DFT results

Ag1 Ga1 O4 Zn2 in I-42m, No. 121; PBEsol; V/N 12.5 Å3/atom
Ge5 Sn3 in R3m, No. 160; r2SCAN; V/N 27.4 Å3/atom
Mg1 Zn1 Zr1 in P4/nmm, No. 129, (001)-plane biaxial strain: +1.2%; PET-MAD-S 1.6 (machine-learned potential) (remark: doubtful: it relaxed to a cell whose proportions differ from the given one's by over 8%); V/N 19.8 Å3/atom
Ga2 La1 Zn1 in P4/mmm, No. 123; WC; V/N 21.2 Å3/atom
titanium orthosilicate (TiSiO4) in Cmmm, No. 65, under 10 GPa; revTPSS; V/N 8.9 Å3/atom
rutile GeO2 in P42/mnm; PBEsol; V/N 9.5 Å3/atom; vs expt.: volume 9.23 Å³/atom (diffraction)
strontium thioaluminate (SrAl2S4) in I422, No. 97; LDA; V/N 22.0 Å3/atom
LaScRu in P4/nmm; MS-B86bl; V/N 23.6 Å3/atom
Ba1 Si3 Zn4 in P4/mmm, No. 123; optB88-vdW; V/N 19.4 Å3/atom
Ag1 Sn2 Ti6 in P-62m, No. 189; BEEF-vdW; V/N 18.7 Å3/atom
plutonium trichloride (PuCl3) in P63/m, No. 176, (0001)-plane biaxial strain: +3%; PET-OMat-S (machine-learned potential); V/N 26.5 Å3/atom; vs expt.: unstrained PuCl3 (P63/m): volume 24.99 Å³/atom (diffraction)
CuAu-type copper indium sulfide; HSE06; V/N 21.5 Å3/atom; vs expt.: CuInS2 (I-42d): volume 21.04 Å³/atom (diffraction)
Ti4InC2Se in P-6m2; HSE06; V/N 14.0 Å3/atom
B6 Mg1 Y2 in P6/mmm, No. 191; LDA; V/N 10.8 Å3/atom
Mg2 O1 Te3 Zn2 in Cm, No. 8; PBEsol; V/N 24.1 Å3/atom
V1 Zr1 in P4/nmm, No. 129; PBEsol; V/N 17.5 Å3/atom
AgLa2Zn3Al4 in P-4m2; PBEsol; V/N 19.7 Å3/atom
As6 Ge1 Hf4 Pb1 in I-42m, No. 121; LDA; V/N 18.8 Å3/atom
Li1 Na1 Se1 in F-43m, No. 216; PET-OMat-S (machine-learned potential); V/N 22.8 Å3/atom
AgCu2PSe4 in I-42m; vdW-DF-cx; V/N 21.9 Å3/atom
Li1 Na1 O2 in P-6m2, No. 187; PBEsol; V/N 10.9 Å3/atom
Nb1 S3 Te1 V1 in P3m1, No. 156; HSE06+D3(BJ); V/N 18.9 Å3/atom
Al3 Ni2 V1 in P4/mmm, No. 123; PBEsol; V/N 12.5 Å3/atom
hafnium monoboride (HfB) in Cmcm, No. 63; LDA; V/N 12.4 Å3/atom
Cu4 In1 Sc1 in F-43m, No. 216, uniaxial strain ε = +0.8% along [001]; r2SCAN+rVV10; V/N 14.2 Å3/atom
Zn2SiO4 in I-42m, +0.5% uniaxial strain along [001]; LDA; V/N 11.7 Å3/atom; vs expt.: unstrained Zn2SiO4 (R-3): volume 12.46 Å³/atom (diffraction)
B4 Mo3 Zr1 in Pmm2, No. 25; PET-OMat-S (machine-learned potential); V/N 11.1 Å3/atom
C15 NaPt2; r2SCAN+SOC; V/N 17.6 Å3/atom; vs expt.: volume 17.45 Å³/atom (diffraction)
B4 Hf1 Ni4 Zr1 in Cmmm, No. 65; PET-MAD-S 1.6 (machine-learned potential); V/N 10.2 Å3/atom
Ag1 Cd1 Cu1 Ge1 Se4 in I-4, No. 82; SOGGA; V/N 23.8 Å3/atom
calcium tungsten oxide (CaWO4) in I41/a, No. 88; N12; V/N 12.8 Å3/atom; vs expt.: volume 13.03 Å³/atom (diffraction)
Hg5 S1 Se1 Te3 in Cm, No. 8; Stillinger-Weber (force field); V/N 30.6 Å3/atom